{"compound": "silica", "space_group": "Pna2₁, No. 33", "system": "uniaxial [001] strain of +0.8%", "method": "non-SCC DFTB (tight binding)", "volume [Å³/atom]": 14, "experimental value": "unstrained SiO2 (P3221): volume 13.03 Å³/atom (diffraction)"}
{"compound": "rhenium molybdenum selenide (ReMoSe₄)", "space_group": "P6̄m2, No. 187", "method": "DFT (r2SCAN)", "remark": "doubtful: it includes the strain energy of another functional's geometry", "formation energy [eV/atom]": -0.4}
{"compound": "MoRuSe2Te2", "space_group": "P2/m", "system": "at 1 GPa", "method": "DFT (LDA)", "density of states within about 0.2 eV of the Fermi level [states/eV per atom]": 0.456}
{"compound": "intermetallic GdFe₄Al₈", "space_group": "I4/mmm, No. 139", "system": "(001) in-plane biaxial strain of -2.4%", "method": "PBE+U", "calculated band gap [eV]": 0.0}